At the LDA+U level, americium(III) chloride (space group P6_3/m, no. 176) shows a maximum atom-resolved spin moment of 5.763 μ_B.
According to PBEsol, CuAg2FrTe2 (space group C2/m, no. 12) (in the FrAg2CuSe2 lattice) has a polycrystalline shear modulus in the Voigt-Reuss-Hill approximation of 9.62 GPa, a VRH-averaged elastic modulus E of 25.00 GPa, a Poisson's ratio (Voigt–Reuss–Hill average) of 0.300, a polycrystalline longitudinal elastic wave velocity v_l of 2.267 km/s and an aggregate shear-wave velocity V_S of 1.212 km/s.
At the PBEsol level, B5NAs2Sb2 (space group R3m, no. 160) shows a mean atomic volume of 13.9 Å3/atom.
At the r2SCAN+D3(BJ) level, sulfuric anhydride (space group Ama2, no. 40) (remark: doubtful) shows a harmonic mean of the directional hole effective masses of 3.072 m₀.
According to MACE-MPA-0 (machine-learned potential), Pt6WNb (space group P4/mmm, no. 123) (remark: without LO-TO splitting) has a highest-frequency Γ mode without LO–TO splitting of 171 cm⁻¹.
At the r²SCAN level, SrNiO3 (space group P63mc) shows a formation energy from the elements of -1.96 eV/atom.
According to r2SCAN+D3(BJ), C26H17F2NO4 (space group P-1, no. 2) (at 4 GPa) has a mean atomic volume of 8.1 Å3/atom. Experiment gives C26H17F2NO4 (P-1) at ambient pressure a volume of 10.11 Å³/atom (173 K, diffraction).
According to MS1, Ni3Sb (space group P6_3/mmc, no. 194) has a calculated bandgap energy of 0.00 eV.
According to PBEsol, Cu4Ag3Rh (space group I4/mmm, no. 139) has a mean atomic volume of 13.6 Å3/atom.
At the PBEsol0 level, C16H8F2N2S2 (space group P2_1/c, no. 14) shows a calculated direct gap E_g,dir of 1.557 eV.
According to MACE-MPA-0 (machine-learned potential), Fe4PtAl5 (space group P4/mmm) has a polycrystalline shear modulus in the Voigt-Reuss-Hill approximation of 82.75 GPa, a VRH-averaged elastic modulus E of 210.6 GPa, an elastic modulus C11 of 199.3 GPa, an elastic modulus C12 of 128.1 GPa, an elastic modulus C13 of 122.3 GPa and an elastic modulus C33 of 247.5 GPa.
According to PET-OMat-S (machine-learned potential), Ti3Pt2Cu2Al (space group Pmm2) has a formation energy from the elements of -0.52 eV/atom.
According to HSE06, Rb4BeAsP (space group P1) has a formation energy from the elements of -0.42 eV/atom.
According to PBEsol, Cu2TeSe6 (space group P-31m) (remark: doubtful) has an average DOS within approximately ±0.2 eV of the Fermi level of 0.577 states/eV per atom.
At the revTPSS level, AlRbAsH (space group P6_3mc, no. 186) shows a CBM effective mass of 0.39 m₀.
According to HSE06, CrV2S4Se2 (space group P3m1, no. 156) has a maximum atom-resolved spin moment of 1.120 μ_B.
According to MACE-MPA-0 (machine-learned potential), Pt6CrV (space group P-6m2, no. 187) has an elastic modulus C44 of 46.82 GPa, a Poisson's ratio (Voigt–Reuss–Hill average) of 0.349, a polycrystalline longitudinal elastic wave velocity v_l of 4.367 km/s, an aggregate shear-wave velocity V_S of 2.101 km/s and a Debye temperature Θ_D from the average sound velocity of 285.5 K.
At the mTASK level, LaAsO3 (space group R3m, no. 160) shows a calculated bandgap energy of 6.06 eV.
According to r²SCAN, ordered SrSe0.4S0.4Te0.2 (space group Immm, no. 71) has a harmonic mean of the directional hole effective masses of 0.498 m₀.
At the PBEsol level, NbTiSb (space group I4mm, no. 107) (remark: without LO-TO splitting) shows a highest-frequency Γ mode without LO–TO splitting of 241 cm⁻¹.
At the MACE-MPA-0 (machine-learned potential) level, Ru2CuAl (space group P2/m) shows a formation energy from the elements of -0.07 eV/atom.
According to r2SCAN+D3(BJ), W3NbSe7Te (space group P3m1, no. 156) (under uniaxial strain of -1.5% in the [1-100] direction) has an average transverse strain of 0.342 %.
According to SCAN, a free-standing 2D crystal of AlScCl6 (+0.75% in-plane biaxial strain) has a VBM depth below vacuum of 8.46 eV.
According to r²SCAN, ordered Sn1.5Si2.5Pb3 (space group R3m, no. 160) has a calculated density of 6.490 g/cm³, a nearest-neighbor distance averaged over all atoms of 2.659 angstrom, a cell parameter a of 4.432 angstrom, a unit cell dimension c of 78.49 angstrom and an average of the 4 shortest interatomic distances from the Pb site of 2.835 angstrom.